DFT results

formula  symmetry  theory  volume per atom [Å³/atom]  experiment
Hf2Hg  P63/mmc  DFT (r2SCAN)  22.0  -
NaSr2YOs4Si4  P4/mmm  DFT (r2SCAN)  22.1  -
moganite (silica)  -  r²SCAN+rVV10  12.2  volume = 12.67 Å³/atom (298 K, diffraction)
Mg6Ni3CdZn2Sb3Te6  P3m1  r²SCAN+rVV10  22.4  -
SrZnTe2  Pnma  r²SCAN+rVV10  31.7  -
Li7TlGa8Te16  P-4  DFT (r2SCAN)  31.4  -
α-BBO  -  DFT (r2SCAN)  14.2  volume = 14.01 Å³/atom (298 K, diffraction)
Cu2MgSnTe4  I-4  DFT (r2SCAN)  29.9  -
SrCa2SnTe4  Pmm2  DFT (r2SCAN)  34.1  -
CsScSe2  P63/mmc  hybrid DFT (HSE06)  29.2  -
manganese(II) nitrate (Mn(NO3)2)  Pa-3  r²SCAN+rVV10  12.1  volume = 11.85 Å³/atom (diffraction)
Na2TiO3  Cmc21  DFT (r2SCAN)  14.4  -
barium oxide (BaO)  Cmcm  DFT (r2SCAN)  22.1  -
Na2ZnSiSe4  P4/nbm  r²SCAN+rVV10  22.2  -
NaHf2Al7Si  P4/nmm  DFT (r2SCAN)  17.7  -
Ni4Al3Si2  R-3m  DFT (r2SCAN)  12.3  -
W3Pd  P4/nmm  DFT (r2SCAN)  15.6  -
RbNdO2  R-3m  DFT (r2SCAN)  18.9  volume = 18.70 Å³/atom (diffraction)
BiSbClF7  P-1  hybrid DFT (HSE06)  18.3  -
Zr2BeB3  R-3  DFT (r2SCAN)  11.0  -
NaLi4CuAs2  Cc  DFT (r2SCAN)  16.1  -
mercuric fluoride (HgF2)  P63mc  r²SCAN+rVV10  13.9  HgF2 (Fm-3m): volume = 14.17 Å³/atom (diffraction)
KLu2Sc3Ir4Au2  P4/mmm  DFT (r2SCAN)  19.2  -
NaYMnWO6  P21  hybrid DFT (HSE06)  11.9  -